How well do first-principles methods describe CsMnP4O12 (P21)?

Volume
- experiment: 14.21 Å³/atom (diffraction)
- calculated, r2SCAN+U: 14.43 Å³/atom